{"compound": "Sb4S3", "space_group": "R-3m", "system": "+1% biaxial strain in the (0001) plane", "method": "r²SCAN+rVV10", "mean atomic volume [Å^3/atom]": 26.5}
{"compound": "Ru2NiAl3", "space_group": "No. 123", "system": "-0.8% uniaxial strain along [001]", "method": "DFT-r2SCAN", "mean transverse normal strain [%]": 0.244}
{"compound": "In3NAs2", "space_group": "No. 156", "method": "PET-OMat-S (machine-learned potential)", "formation energy [eV atom⁻¹]": 0.05}
{"compound": "AuSbS2", "space_group": "Pnma", "method": "LAK", "remark": "doubtful: it includes the strain energy of another functional's geometry", "formation energy [eV atom⁻¹]": -0.10}
{"compound": "triclinic silver dimolybdate", "measured": "band gap = 2.63 eV (diffuse reflectance)", "method": "vdW-DF-cx", "computed E_gap [eV]": 2.06}
{"compound": "CaCuFeP2", "space_group": "I-4m2", "method": "DFT-PBEsol", "remark": "not the ground state", "formation energy [eV atom⁻¹]": -0.68}
{"compound": "Cd2YPt", "space_group": "No. 63", "method": "PET-OMat-S (machine-learned potential)", "remark": "without LO-TO splitting", "highest Γ-point phonon frequency [cm^-1]": 154}
{"compound": "MgGa6Al", "space_group": "P4/mmm", "system": "at 10 GPa", "method": "HSEsol", "mean atomic volume [Å^3/atom]": 15.4}
{"compound": "SnC", "space_group": "P-4m2", "method": "DFT-r2SCAN", "density of states N(E) averaged over approximately EF ± 0.2 eV [states/eV per atom]": 0.342}
{"compound": "BaPtIrSi2", "space_group": "No. 119", "system": "on the lattice of BaPtIrGe2", "method": "MS0", "computed E_gap [eV]": 0.00}
{"compound": "Li2HAsS4", "space_group": "No. 1", "method": "MACE-MPA-0 (machine-learned potential)", "remark": "without LO-TO splitting", "highest Γ-point phonon frequency [cm^-1]": 2381}
{"compound": "InAl5SbAs5", "space_group": "No. 25", "method": "DFT-r2SCAN", "electron effective mass m* [m_0]": 0.32}
{"compound": "ScAg5As", "space_group": "No. 123", "system": "+2% biaxial strain in the (001) plane, other dimensions held", "method": "SCAN+rVV10", "density of states N(E) averaged over approximately EF ± 0.2 eV [states/eV per atom]": 0.493}
{"compound": "Hf2SnSSe5", "space_group": "No. 8", "method": "M06-HF", "computed E_gap [eV]": 5.01}
{"compound": "TiRuAl5", "space_group": "No. 123", "method": "DFT-PBEsol", "mean atomic volume [Å^3/atom]": 15.9}
{"compound": "PtSSe", "space_group": "No. 186", "method": "rev-vdW-DF2", "computed E_gap [eV]": 0.20}
{"compound": "Ba3SnO4", "space_group": "No. 25", "method": "DFT-HSE06", "computed E_gap [eV]": 1.73}
{"compound": "FePtO3", "space_group": "R-3", "method": "DFT-r2SCAN", "remark": "not the ground state", "mean atomic volume [Å^3/atom]": 10.9}
{"compound": "InScAl2N4", "space_group": "I-4m2", "method": "DFT-HSE06", "remark": "doubtful", "hole effective mass (harmonic mean over directions) [m_0]": 0.556}
{"compound": "Re3Al5", "space_group": "Cmmm", "method": "DFT-PBEsol", "density of states N(E) averaged over approximately EF ± 0.4 eV [states/eV per atom]": 0.769}
{"compound": "NdRh6Ge4", "space_group": "No. 187", "system": "at 16 GPa", "method": "AM05", "mean atomic volume [Å^3/atom]": 14.3}
{"compound": "VZrPt2S8", "space_group": "No. 156", "system": "at 0.5 GPa", "method": "rev-vdW-DF2", "density of states N(E) averaged over approximately EF ± 0.4 eV [states/eV per atom]": 0.311, "spin polarisation of the electronic states near the Fermi level [%]": 59.06, "largest atomic spin magnetic moment [μB]": 1.210}
{"compound": "Ba3ScO", "space_group": "No. 221", "method": "DFT-r2SCAN", "computed E_gap [eV]": 0.00}
{"compound": "Co2Pt2Ni3", "space_group": "No. 166", "system": "-3.6% uniaxial strain along [1-100]", "method": "DFT-PBEsol", "a-axis length [Å]": 2.544, "c [Å]": 43.48, "density [g/cc]": 13.63, "average nearest-neighbor distance ⟨dNN⟩ [Å]": 2.466, "minimum first-shell distance around Pt [Å]": 2.544, "longest Pt bond length in the first coordination shell [Å]": 2.648}